DFT results

DFT (PBE) gives PbCdCl4 (P4/mmm, No. 123) a calculated density of 4.810 g/cc, an average nearest-neighbor distance of 2.919 angstrom, a unit-cell edge length a of 4.801 angstrom, a c of 6.912 angstrom and a mean bond length between the Cl site and its 10 nearest neighbours of 3.232 angstrom.
DFT (PBE) gives Cu3PAs (Cmme) a calculated density of 5.906 g/cc, an average nearest-neighbor distance of 2.344 angstrom, a unit-cell edge length a of 7.629 angstrom, a b-axis lattice constant of 7.870 angstrom, a c of 5.555 angstrom and a mean radius of the first coordination shell around the copper site of 2.475 angstrom.
DFT (PBE) gives rock-salt nickel monoxide (+1.6% biaxial strain in the (110) plane) (remark: not the ground state) a calculated density of 6.535 g/cc, an average nearest-neighbor distance of 2.106 angstrom, a minimum first-shell distance around Ni of 2.106 angstrom and a maximum first-shell bond length around nickel of 2.142 angstrom. As measured, unstrained NiO (Fm-3m) has a density of 6.67 g/cm³ (slightly nickel-deficient).
DFT (PBEsol) predicts that ordered AlP0.75As0.25 (Cm, No. 8) has a calculated density of 2.723 g/cc, an average nearest-neighbor distance of 2.376 angstrom, a unit-cell edge length a of 12.94 angstrom, a b-axis lattice constant of 3.906 angstrom, a c of 6.758 angstrom and a lattice angle β of the conventional cell of 100.1 degrees.
DFT (PBEsol) predicts that Hg2TeS (R-3m) has a calculated density of 9.804 g/cc, an average nearest-neighbor distance of 2.829 angstrom, a unit-cell edge length a of 4.035 angstrom, a c of 20.21 angstrom and a mean bond length between the Hg site and its 6 nearest neighbours of 2.878 angstrom.
DFT (PBEsol) gives ordered Na0.5Li0.5TaO3 (R32, No. 155) a calculated density of 7.178 g/cc, an average nearest-neighbor distance of 2.021 angstrom, a unit-cell edge length a of 5.357 angstrom, a c of 13.62 angstrom and a mean bond length between the Na site and its 12 nearest neighbours of 2.742 angstrom.
DFT (PBEsol) predicts that Hg3GaN (Pm-3m, No. 221) has a calculated density of 11.07 g/cc, an average nearest-neighbor distance of 2.537 angstrom, a unit-cell edge length a of 4.686 angstrom and a mean bond length between the Hg site and its 2 nearest neighbours of 2.343 angstrom.
r2SCAN meta-GGA predicts that Mg3Zn4O7 (Cm, No. 8) (Cm order with 52% unlike pairs) has a calculated density of 4.476 g/cc, an average nearest-neighbor distance of 1.967 angstrom, a unit-cell edge length a of 13.96 angstrom, a b-axis lattice constant of 3.235 angstrom, a c of 7.885 angstrom and a lattice angle β of the conventional cell of 111.6 degrees.
DFT (PBEsol) gives ZrZn2Al (P4/mmm, No. 123) a calculated density of 6.371 g/cc, an average nearest-neighbor distance of 2.831 angstrom, a unit-cell edge length a of 4.004 angstrom, a c of 4.047 angstrom and a mean bond length between the Al site and its 12 nearest neighbours of 2.842 angstrom.
DFT (PBEsol) gives Ag6GeWS8 (Pm, No. 6) a calculated density of 5.511 g/cc, an average nearest-neighbor distance of 2.312 angstrom, a unit-cell edge length a of 6.621 angstrom, a b-axis lattice constant of 7.738 angstrom, a c of 6.823 angstrom and a lattice angle β of the conventional cell of 90.78 degrees.
DFT (PBEsol) predicts that Pb2FeNbO6 (Fm-3m, No. 225) (spins alternating (001) planes) has a calculated density of 9.253 g/cc and an average nearest-neighbor distance of 2.085 angstrom. Experimentally, PbNb0.5Fe0.5O3 (alloy, rhombohedral perovskite, R3m) has a density of 8.47 g/cm³ (ceramic, 298 K, X-ray density, X-ray diffraction).
r2SCAN meta-GGA gives YAgTi2O6 (Pmn21) a calculated density of 5.735 g/cc, an average nearest-neighbor distance of 1.993 angstrom, a unit-cell edge length a of 7.631 angstrom, a b-axis lattice constant of 5.539 angstrom, a c of 5.323 angstrom and a mean bond length between the Ag site and its 3 nearest neighbours of 2.369 angstrom.
PBE+D3(BJ) predicts that SnReS2Se2 (P-6m2, No. 187) has a calculated density of 6.975 g/cc, an average nearest-neighbor distance of 2.568 angstrom, a unit-cell edge length a of 3.453 angstrom, a c of 12.15 angstrom and a mean bond length between the Sn site and its 6 nearest neighbours of 2.702 angstrom.
DFT (PBEsol) predicts that simple cubic germanium (Pm-3m, No. 221) has a calculated density of 6.364 g/cc, an average nearest-neighbor distance of 2.666 angstrom, a unit-cell edge length a of 2.666 angstrom and a mean bond length between the Ge site and its 6 nearest neighbours of 2.666 angstrom. In the lab, Ge (diamond cubic, Fd-3m) shows a density of 5.35 g/cm³ (given as specific gravity).
DFT (PBE) predicts that Co3In2 (P-3m1, No. 164) (remark: not the ground state) has a calculated density of 8.390 g/cc, an average nearest-neighbor distance of 2.515 angstrom, a unit-cell edge length a of 4.101 angstrom, a c of 5.523 angstrom and a mean radius of the first coordination shell around the cobalt site of 2.659 angstrom.
DFT (PBEsol) predicts that elemental silver (Fm-3m, No. 225) has a calculated density of 10.78 g/cc and a unit-cell edge length a of 4.051 angstrom. Experiment gives it a density of 10.53 g/cm³ (cast) and a = 4.086 Å (diffraction).
DFT (PBEsol) gives Mn5Se8 (C2/m, No. 12) a calculated density of 6.501 g/cc, an average nearest-neighbor distance of 2.412 angstrom, a unit-cell edge length a of 10.79 angstrom, a b-axis lattice constant of 7.094 angstrom, a c of 6.051 angstrom and a lattice angle β of the conventional cell of 91.00 degrees.
r2SCAN meta-GGA gives CuAuSn8 (C222, No. 21) a calculated density of 8.123 g/cc, an average nearest-neighbor distance of 2.796 angstrom, a unit-cell edge length a of 6.409 angstrom, a b-axis lattice constant of 12.00 angstrom, a c of 6.434 angstrom and a mean bond length between the Cu site and its 8 nearest neighbours of 2.787 angstrom.
DFT (PBEsol) gives Ti2GaSeS2 (C2, No. 5) a calculated density of 5.255 g/cc, an average nearest-neighbor distance of 2.473 angstrom, a unit-cell edge length a of 7.491 angstrom, a b-axis lattice constant of 5.928 angstrom, a c of 4.650 angstrom and a lattice angle β of the conventional cell of 109.2 degrees.
DFT (PBE) predicts that Cs2BaTiS4 (P-3m1, No. 164) has a calculated density of 3.967 g/cc, an average nearest-neighbor distance of 2.979 angstrom, a unit-cell edge length a of 4.096 angstrom, a c of 16.69 angstrom and a mean bond length between the Ti site and its 6 nearest neighbours of 2.625 angstrom.
r2SCAN meta-GGA gives HfZrTiSe6 (P3m1, No. 156) a calculated density of 6.799 g/cc, an average nearest-neighbor distance of 2.634 angstrom, a unit-cell edge length a of 4.937 angstrom, a c of 9.157 angstrom and a mean radius of the first coordination shell around the selenium site of 3.016 angstrom.
DFT (PBEsol) gives Rb4HfSe4 (P-43m, No. 215) a calculated density of 4.207 g/cc, an average nearest-neighbor distance of 2.930 angstrom, a unit-cell edge length a of 6.911 angstrom and a mean bond length between the Hf site and its 4 nearest neighbours of 2.505 angstrom.
DFT (PBEsol) gives TiHf2Si6 (C222, No. 21) a calculated density of 6.963 g/cc, an average nearest-neighbor distance of 2.606 angstrom, a unit-cell edge length a of 4.823 angstrom, a b-axis lattice constant of 8.433 angstrom, a c of 6.725 angstrom and a mean bond length between the Hf site and its 10 nearest neighbours of 2.751 angstrom.
DFT (PBEsol) gives B2 TiRu (Pm-3m) (-0.8% biaxial strain in the (110) plane) a calculated density of 8.832 g/cc, an average nearest-neighbor distance of 2.617 angstrom, a minimum first-shell distance around Ti of 2.617 angstrom, a maximum first-shell bond length around titanium of 2.643 angstrom and a (110) out-of-plane strain of 0.693 %.
DFT (PBEsol) predicts that CuCd2ZnO4 (P3m1, No. 156) has a calculated density of 6.317 g/cc, an average nearest-neighbor distance of 2.038 angstrom, a unit-cell edge length a of 3.377 angstrom, a c of 11.12 angstrom and a mean bond length between the Cu site and its 4 nearest neighbours of 1.988 angstrom.
DFT (PBEsol) gives CdZnO2 (P-4m2) a calculated density of 6.329 g/cc, an average nearest-neighbor distance of 2.030 angstrom, a unit-cell edge length a of 3.355 angstrom, a c of 4.891 angstrom and a mean bond length between the Cd site and its 4 nearest neighbours of 2.180 angstrom.
DFT (PBE) gives ordered HfGe0.5Si0.5O4 (I-4, No. 82) a calculated density of 7.932 g/cc, an average nearest-neighbor distance of 1.798 angstrom, a unit-cell edge length a of 4.819 angstrom, a c of 10.56 angstrom and a mean radius of the first coordination shell around the hafnium site of 2.167 angstrom.
DFT (PBE) gives spinel tin(IV) nitride (Fd-3m, No. 227) a calculated density of 7.173 g/cc, an average nearest-neighbor distance of 2.146 angstrom, a unit-cell edge length a of 9.139 angstrom and a mean radius of the first coordination shell around the tin site of 2.184 angstrom. Experimentally, it has a density of 7.42 g/cm³ (γ, spinel) and a = 9.037 Å (γ, spinel).
DFT (PBE) predicts that ordered NaTa0.5Nb0.5O3 (Pmm2, No. 25) has a calculated density of 5.447 g/cc, an average nearest-neighbor distance of 2.067 angstrom, a unit-cell edge length a of 3.960 angstrom, a b-axis lattice constant of 7.919 angstrom, a c of 4.042 angstrom and a mean bond length between the Na site and its 12 nearest neighbours of 2.830 angstrom.
DFT (PBEsol) predicts that ordered Hf0.25Zr0.75N (Pm-3m, No. 221) has a calculated density of 9.025 g/cc, an average nearest-neighbor distance of 2.269 angstrom, a unit-cell edge length a of 4.539 angstrom and a mean bond length between the Zr site and its 6 nearest neighbours of 2.269 angstrom.
DFT (PBE) predicts that Ni2Cu2In3Sn (Pmm2, No. 25) has a calculated density of 8.386 g/cc, an average nearest-neighbor distance of 2.609 angstrom, a unit-cell edge length a of 3.449 angstrom, a b-axis lattice constant of 4.095 angstrom, a c of 9.922 angstrom and a mean bond length between the Ni site and its 9 nearest neighbours of 2.686 angstrom.
rVV10 gives NbTiMo2Te8 (Pmm2) a calculated density of 6.874 g/cc, an average nearest-neighbor distance of 2.782 angstrom, a unit-cell edge length a of 3.669 angstrom, a b-axis lattice constant of 13.93 angstrom, a c of 6.399 angstrom and a mean bond length between the Nb site and its 6 nearest neighbours of 2.827 angstrom.